1. monoclinic Cs<sub>3</sub>RbAu<sub>2</sub>AsP (Pm, #6), on the lattice of Cs3KAu2AsP: PBEsol (remark: without LO-TO splitting) highest Γ-point phonon frequency 298 cm⁻¹
2. monoclinic Ag<sub>3</sub>TaS<sub>2</sub>Te<sub>2</sub> (C2, #5): PET-OMat-S (machine-learned potential) (remark: without LO-TO splitting) highest Γ-point phonon frequency 382 cm⁻¹
3. trigonal Hg<sub>4</sub>STe<sub>3</sub> (P3m1, #156): PBEsol (remark: without LO-TO splitting) highest Γ-point phonon frequency 238 cm⁻¹
4. hexagonal Nb<sub>3</sub>C<sub>2</sub>As (P6<sub>3</sub>/mmc, #194): PBEsol (remark: without LO-TO splitting) highest Γ-point phonon frequency 578 cm⁻¹
5. tetragonal Mg<sub>2</sub>La<sub>2</sub>Pd (I4/mmm, #139), +1.5% biaxial strain in the (001) plane: PET-MAD-S 1.6 (machine-learned potential) (remark: without LO-TO splitting) highest Γ-point phonon frequency 213 cm⁻¹
6. tetragonal BeMgCd<sub>2</sub>Te<sub>4</sub> (P-42m, #111): r2SCAN (remark: without LO-TO splitting) highest Γ-point phonon frequency 389 cm⁻¹
7. rhombohedral mercury(II) cyanamide (R-3m, #166): LDA (remark: without LO-TO splitting) highest Γ-point phonon frequency 1999 cm⁻¹
8. rhombohedral In<sub>3</sub>Al<sub>2</sub>PSb<sub>4</sub> (R3m, #160), +3% biaxial strain in the (0001) plane, other dimensions held: PET-OMat-S (machine-learned potential) (remark: without LO-TO splitting) highest Γ-point phonon frequency 387 cm⁻¹
9. triclinic Ag<sub>2</sub>HgGeS<sub>2</sub>TeSe (P1, #1), on the lattice of Ag2HgSnS2TeSe: r2SCAN (remark: without LO-TO splitting) highest Γ-point phonon frequency 331 cm⁻¹
10. tetragonal AlZr<sub>3</sub>Ti<sub>2</sub> (P4/mmm, #123): EAM (force field) (remark: without LO-TO splitting) highest Γ-point phonon frequency 247 cm⁻¹
11. rhombohedral Sc<sub>2</sub>InBN<sub>4</sub> (R3m, #160): r2SCAN (remark: without LO-TO splitting) highest Γ-point phonon frequency 739 cm⁻¹
12. orthorhombic V<sub>2</sub>Mn<sub>3</sub>Al (Cmmm, #65): PET-OMat-S (machine-learned potential) (remark: without LO-TO splitting) highest Γ-point phonon frequency 402 cm⁻¹
13. tetragonal HfTiIn (P4/nmm, #129): PET-OMat-S (machine-learned potential) (remark: without LO-TO splitting) highest Γ-point phonon frequency 200 cm⁻¹
14. delta-gallium oxide, at 6 GPa: PBEsol (remark: without LO-TO splitting) highest Γ-point phonon frequency 722 cm⁻¹ [lab value: Ga2O3 (monoclinic beta, C2/m) at ambient pressure: highest zone-centre phonon 766.7 cm⁻¹ (single crystal, 300 K, Raman scattering)]
15. rhombohedral La<sub>3</sub>InS<sub>6</sub> (R3, #146): SevenNet-0 (machine-learned potential) (remark: without LO-TO splitting) highest Γ-point phonon frequency 296 cm⁻¹
16. trigonal NbTi<sub>5</sub>C<sub>6</sub> (P-3m1, #164), -1.5% uniaxial strain along [0001]: PBEsol (remark: without LO-TO splitting) highest Γ-point phonon frequency 733 cm⁻¹
17. monoclinic Y<sub>4</sub>Te<sub>3</sub>S<sub>4</sub> (C2/m, #12): PET-MAD-S 1.6 (machine-learned potential) (remark: without LO-TO splitting) highest Γ-point phonon frequency 318 cm⁻¹
18. CsAg3Se2 (P-3m1): PET-MAD-S 1.6 (machine-learned potential) (remark: doubtful: it relaxed to a cell whose proportions differ from the given one's by over 8%; without LO-TO splitting) highest Γ-point phonon frequency 247 cm⁻¹
19. Pt4AlGa3Ge4 (P-43m), -2% uniaxial strain along [001]: PBEsol (remark: without LO-TO splitting) highest Γ-point phonon frequency 285 cm⁻¹
20. SrB2SiS6 (P1): MACE-MPA-0 (machine-learned potential) (remark: without LO-TO splitting) highest Γ-point phonon frequency 628 cm⁻¹
21. rhombohedral CsErS<sub>2</sub> (R-3m, #166), +1.2% biaxial strain in the (0001) plane: PBEsol (remark: without LO-TO splitting) highest Γ-point phonon frequency 254 cm⁻¹
22. LaRh2B2O (I4/mmm), +1.5% shear strain between [110] and [001]: PET-MAD-S 1.6 (machine-learned potential) (remark: without LO-TO splitting) highest Γ-point phonon frequency 669 cm⁻¹
23. BaSi2 (P4332), +1.5% uniaxial strain along [001], other dimensions held: vdW-DF3-opt2 (remark: without LO-TO splitting) highest Γ-point phonon frequency 347 cm⁻¹ [lab value: BaSi2 (orthorhombic, Pnma): highest zone-centre phonon 486 cm⁻¹ (film, Raman microscopy)]
24. orthorhombic CsMgAuSe<sub>2</sub> (Cmme, #67): r2SCAN (remark: without LO-TO splitting) highest Γ-point phonon frequency 332 cm⁻¹